Calculated properties

1. GdRu2Al10 in Cmcm: r²SCAN volume 16.1 Å^3/atom
2. yttrium scandium oxide YSc$_{3}$O$_{6}$ in #206: r²SCANh volume 12.6 Å^3/atom
3. Al$_{4}$GeO$_{8}$ in #12: r²SCAN volume 9.9 Å^3/atom
4. α-trilithium antimonide: r²SCAN volume 19.7 Å^3/atom; vs lab value: volume = 19.88 Å³/atom (diffraction)